TiSi in No. 65, (010) facet, 8.4 Å thick film by DFT (PBE) → density of states within about 0.2 eV of the Fermi energy 0.873 states/eV per atom
RbLaAu4O8 in No. 82, neutral vacancy on the oxygen sublattice (VO) (site 2 of 2), 28 atoms per supercell, pure elements as reference by DFT (PBEsol) (remark: doubtful) → ΔEf 1.93 eV
rocksalt RbBr, (110) facet, 9.9 Å thick film by DFT (LDA) (remark: doubtful: it includes the strain energy of another functional's geometry) → surface energy σ 0.26 J/m^2
AlBNAs in No. 1, neutral vacancy on the nitrogen sublattice (VN), 36 atoms per supercell, pure elements as reference by DFT (PBEsol) (remark: doubtful: a reported test of magnetic order or of stability may not show what is said of it) → ΔEf 3.94 eV
Mn2AlB2 MAB phase by DFT (PBEsol) → density of states within about 0.4 eV of the Fermi energy 0.580 states/eV per atom, spin polarisation in the vicinity of the Fermi level 15.67 %, maximum site-projected spin moment 0.330 μ_B [experimental value: ordered moment = 0.71 μB (for Mn, 1.6 K, neutron powder diffraction)]
CrB-type CaSi in No. 63, gallium on the silicon site (GaSi), sublattice concentration 1/16 by DFT (r2SCAN) (remark: doubtful: it includes the strain energy of another functional's geometry) → ΔE_sub -0.08 eV
WSSe in No. 156, chlorine on the selenium site (ClSe) (site 2 of 4), sublattice concentration 1/12 by GFN1-xTB (tight binding) → calculated largest Eg near the Fermi energy 0.767 eV, calculated HOMO-LUMO gap 0.000 eV [experimental value: WSSe (P3m1): optical gap = 1.84 eV (film, 1 layer, photoluminescence band centre)]
GeS in No. 160 by GW (G0W0 from PBE) → calculated energy band gap 0.68 eV [experimental value: GeS (orthorhombic layered, Pnma): band gap = 1.69 eV (80 K, optical absorption)]
MgZnSe2 in No. 156, (11-20) facet, 4.1 Å thick film by DFT (PBE) → surface energy σ 0.29 J/m^2
Al2Cu in No. 164, zinc on the aluminum site (ZnAl), doped with 5.56% zinc by DFT (r2SCAN) → unit-cell edge length a 2.821 Å, c 6.183 Å, mean dopant–neighbour distance over the 12 closest atoms 2.739 Å, change in average atomic volume -0.309 %
VAl in No. 123, (110) facet, 3.8 Å thick film by DFT (PBE) → WF 4.28 eV
In in No. 139 by DFT (PBEsol) → density of states within about 0.2 eV of the Fermi energy 0.459 states/eV per atom, mean Fermi velocity ⟨vF⟩ 14.37 10⁵ m/s
NiAs-type CrSb, (11-20) facet, 6.0 Å thick film by DFT (PBE) → net spin moment 1.52 μ_B/atom
6H-CdI2 in No. 156, sheet, layer count 3 by PBEsol+D3(BJ) → energy of cleavage 0.39 J/m^2
CoRhAl in P3m1, (11-20) surface, 4.0 Å film by revPBE → net spin moment 0.62 μ_B/atom
LiCuAl10O16 in P2/m by DFT (PBEsol) → cell volume per atom 9.1 A^3/atom